First-principles data

When ZnS (P63mc) is measured, the volume is 19.81 Å³/atom (diffraction). hexagonal zinc sulfide was studied in DFT (PBEsol), where its volume equals 19.2 Å³ per atom.
HfCoNiSi2 (space group #131) was studied in LDA (VWN), where its net magnetic moment equals 0.00 μB per atom.
Ca3NiReSe7 (space group #107) (at 4.5 GPa) was studied in PET-OMAD-S (machine-learned potential), where its volume equals 20.8 Å³ per atom.
Within PBE+D3(BJ), Pt3S2Se4 (space group #156) (+1% biaxial strain in the (0001) plane) is found to have a volume of 19.0 Å³ per atom.
Within DFT (r2SCAN), Mg4ZnCdO6 (space group #6) (+0.5% biaxial strain in the (001) plane) is found to have an energy relative to the unstrained cell of 0.510 meV/atom and a mean in-plane stress, positive in tension of 1.682 GPa.
zinc metatitanate (ZnTiO3) (space group #33) (+1.5% biaxial strain in the (001) plane) was studied in rigid-ion Morse (force field) (remark: doubtful), where its energy relative to the unstrained cell equals 3.865 meV/atom and its mean in-plane stress, positive in tension equals 3.873 GPa.
Zr3CN (space group R3m) was studied in PET-OMAD-S (machine-learned potential), where its elastic constant C44 equals 63.67 GPa, its Poisson's ratio (Hill average) equals 0.269, its longitudinal speed of sound in a polycrystal equals 6.284 km/s, its transverse speed of sound in a polycrystal equals 3.535 km/s and its elastic Debye temperature equals 477.5 K.
Al2NP (space group #160) (+1.5% biaxial strain in the (0001) plane) was studied in DFT (PBE), where its lattice constant a equals 3.535 Å, its lattice constant c equals 17.37 Å, its density equals 2.621 g/cm³, its mean distance to the nearest neighbour equals 2.051 Å, its shortest distance from N to its first shell of neighbours equals 1.912 Å and its longest distance from N to its first shell of neighbours equals 2.106 Å.
Ti4MoC5 (space group #166) was studied in PET-OMat-S (machine-learned potential), where its formation energy equals -0.73 eV per atom.
Within vdW-DF-C09, ordered Cd0.5Zn0.5Se (space group #160) (remark: without LO-TO splitting) is found to have a highest zone-center phonon frequency of 214 cm⁻¹.
Cd3HgZn2S6 (space group #8) (+1.2% uniaxial strain along [100]) was studied in PET-OMat-S (machine-learned potential), where its energy relative to the unstrained cell equals 0.661 meV/atom and its uniaxial stress, positive in tension equals 0.732 GPa.
CrNiB8 (space group #12) was studied in DFT (r2SCAN), where its density of states within about 0.2 eV of the Fermi level equals 0.277 states/eV per atom, its spin polarisation near the Fermi level equals 1.54 % and its largest spin moment on one atom equals 0.677 μB.
Within MACE-MPA-0+D3(BJ) (machine-learned potential), wurtzite magnesium selenide is found to have a shear modulus (Hill average) of 16.34 GPa, a Young's modulus (Hill average) of 44.25 GPa, an elastic constant C11 of 74.50 GPa, an elastic constant C12 of 43.72 GPa, an elastic constant C13 of 36.20 GPa and an elastic constant C33 of 74.94 GPa.
NbSiC2 (space group R3m) was studied in PET-OMat-S (machine-learned potential), where its lowest optical phonon at the zone centre (negative if imaginary) equals 148.9 cm⁻¹.
Sr2RuFeO6 (space group #123) (+0.75% uniaxial strain along [110]) was studied in DFT (PBEsol), where its net magnetic moment equals 0.48 μB per atom.
Within PBE+U, CuZnO2 (space group #156) is found to have a density of states within about 0.2 eV of the Fermi level of 0.556 states/eV per atom and a mean Fermi velocity of 2.584 10⁵ m/s.
Within DFT (PBE), a sheet of GeSSe (on the lattice of TiSSe) is found to have a density of states within about 0.2 eV of the Fermi level of 0.249 states/eV per atom.
Within PET-OMAD-S (machine-learned potential), Hg2P3Cl (space group #15) (+0.8% uniaxial strain along [100]) is found to have an energy relative to the unstrained cell of 0.192 meV/atom and a uniaxial stress, positive in tension of 0.357 GPa.
Within PET-OMAD-S (machine-learned potential), MgAl2CGe (space group #156) (remark: without LO-TO splitting) is found to have a highest zone-center phonon frequency of 533 cm⁻¹.
Within PET-OMat-S (machine-learned potential), Sn2Si (space group #156) (remark: without LO-TO splitting) is found to have a highest zone-center phonon frequency of 320 cm⁻¹.
Within HSE06@PBE, ordered Mg0.5Zn0.5Se (space group #160) (-0.75% biaxial strain in the (0001) plane) is found to have a calculated smallest direct gap of 2.798 eV.
AlB5P6 (space group P-6m2) was studied in PBE+D3(BJ), where its lowest optical phonon at the zone centre (negative if imaginary) equals -433.5 cm⁻¹.
Ba2HfZrO6 (space group #123) was studied in vdW-DF, where its calculated band gap equals 3.44 eV.
LiLaCdSb2 (space group #47) was studied in DFT (PBEsol), where its elastic Debye temperature equals 228.3 K.